orthorhombic BaEr2ZnO5 (Pnma) | HSE06+D3 (remark: of the electrons alone, at long wavelengths) | refractive index: 1.99 | birefringence: 0.0148
spinel mercury chromium selenide | r2SCAN+D3 (remark: D3 may have made this false) | formation energy: -0.7 eV per atom
NdTe2 (P4/nmm) | HSE06+D3 | volume: 29 Å³ per atom; vs expt.: volume = 29.30 Å³/atom (diffraction)
hexagonal dipalladium silicide | DFT (PBEsol) | formation energy: -0.8 eV per atom; vs expt.: formation enthalpy = -240.2 kJ/mol
hexagonal BaMnO3 (barium manganese trioxide) (P63mc), on the r2SCAN+U structure | r2SCAN+U with independent particles and HSE06's gap, at long wavelengths | refractive index: 2.16 | birefringence: 0.232
SrAl2O4 (P21), on the r2SCAN structure | PBE0 | computed least direct gap: 6.78 eV; vs expt.: optical gap = 6.5 eV (onset of fundamental absorption in VUV spectra)
orthorhombic Na2Ga2GeS6 (Fdd2), on the r2SCAN structure | QSGW | computed least direct gap: 5.16 eV; vs expt.: band gap = 3.1 eV
orthorhombic CaTa2O6 (calcium metatantalate) (Pnma) | PBE+D3 | computed band gap: 3.6 eV; vs expt.: CaTa2O6 (phase not stated): band gap = 4.0 eV
monoclinic CrCl3 (chromic chloride) (C2/m) | r2SCAN+D3 (remark: D3 may have made this false) | volume: 22 Å³ per atom; vs expt.: CrCl3 (P3212): volume = 22.60 Å³/atom (diffraction)
body-centered orthorhombic beryllium dihydride | vdW-DF2 | bulk modulus: 24 GPa
zhangpeishanite (barium chlorofluoride) | r2SCAN+rVV10 | formation energy: -3.7 eV per atom
hcp elemental terbium | PBE+D3 | lattice constant a: 3.570 Å | lattice constant c: 5.604 Å; vs expt.: a = 3.592, c = 5.673 Å (hcp)
orthorhombic KIn(TeO3)2 (Pnma) | r2SCAN+D3 | formation energy: -1.5 eV per atom
tetragonal SnF4 (stannic fluoride) (I4/mmm) | BEEF-vdW | formation energy: -2.5 eV per atom; vs expt.: formation enthalpy = -1188 kJ/mol (298.15 K)
spessartine (Mn3Al2Si3O12) | r2SCANh | computed band gap: 5.0 eV
orthorhombic KH3Se2O6 (potassium trihydrogen selenite) (Pbcn) | PBE+D3 | computed band gap: 4.5 eV; vs expt.: optical gap = 4.88 eV (single crystal, 293 K, optical absorption edge)
titanite-type CaSi2O5 | DFT (r2SCAN) | bulk modulus: 181 GPa; vs expt.: bulk modulus = 178.2 GPa (titanite structure, A2/a, isothermal, high-pressure phase, K' fixed at 4, high-pressure X-ray diffraction)
szomolnokite (FeSO4·H2O) | DFT (PBE) | formation energy: -1.2 eV per atom; vs expt.: formation enthalpy = -297.3 kcal/mol for FeSO4(H2O) (szomolnokite)
C14 zirconium dialuminide (P63/mmc) | DFT (PBE) | formation energy: -0.5 eV per atom; vs expt.: formation enthalpy = -40.8 kcal/mol (298 K)
orthorhombic K4Nb2S11 (Pca21) | r2SCAN+rVV10 | volume: 25 Å³ per atom; vs expt.: volume = 25.87 Å³/atom (293 K, diffraction)
Cs2SO4 (Pnma) | r2SCAN+D3 | volume: 20 Å³ per atom; vs expt.: volume = 20.00 Å³/atom (diffraction)
monoclinic Ba2V4Te3O18 (C2/c) | vdW-DF3-opt2 | volume: 15 Å³ per atom; vs expt.: volume = 15.09 Å³/atom (293 K, diffraction)
UB2 (P6/mmm) | vdW-DF2 | formation energy: -0.5 eV per atom; vs expt.: formation enthalpy = -161.6 kJ/mol (298 K)
huanzalaite (magnesium wolframate) | r2SCAN, harmonic (remark: without LO-TO splitting) | highest zone-center phonon: 921 cm⁻¹; vs expt.: highest zone-centre phonon = 916.8 cm⁻¹ (wolframite, highest Raman-active mode (Ag); infrared modes not listed, Raman spectroscopy)
orthorhombic TlHgCl3 (Pnma) | vdW-DF-cx | lattice constant a: 8.967 Å | lattice constant b: 4.291 Å | lattice constant c: 14.047 Å; vs expt.: a = 9.16, b = 4.355, c = 14.04 Å (powder X-ray diffraction, on the paper's own axes)
spinel cadmium thiochromite | OFR2 | lattice constant a: 10.206 Å; vs expt.: a = 10.247 Å (cubic spinel, 300 K, X-ray diffraction)
RbBiGeS4 (P21/c) | revTPSS | formation energy: -0.7 eV per atom
orthorhombic Pb3Bi2S6 (Cmcm) | r2SCAN+D3 | elastic constant C33: 95.6 GPa | elastic constant C44: 8.4 GPa | elastic constant C66: 39.5 GPa
beta-NaFeO2-type lithium gallium diselenide | AM05 | formation energy: -0.9 eV per atom
NbFeSb (F-43m) | revPBE | elastic constant C33: 300 GPa | elastic constant C44: 63.9 GPa | elastic constant C66: 63.9 GPa
monoclinic TaCl3 (tantalum(III) chloride) (C2/m) | HSE06+D3 | computed band gap: 1.2 eV
Dy2S3 (Pnma), on the r2SCAN structure | G₀W₀@r2SCAN (remark: 4f levels left out) | computed band gap: 1.9 eV; vs expt.: band gap = 1.77 eV (orthorhombic)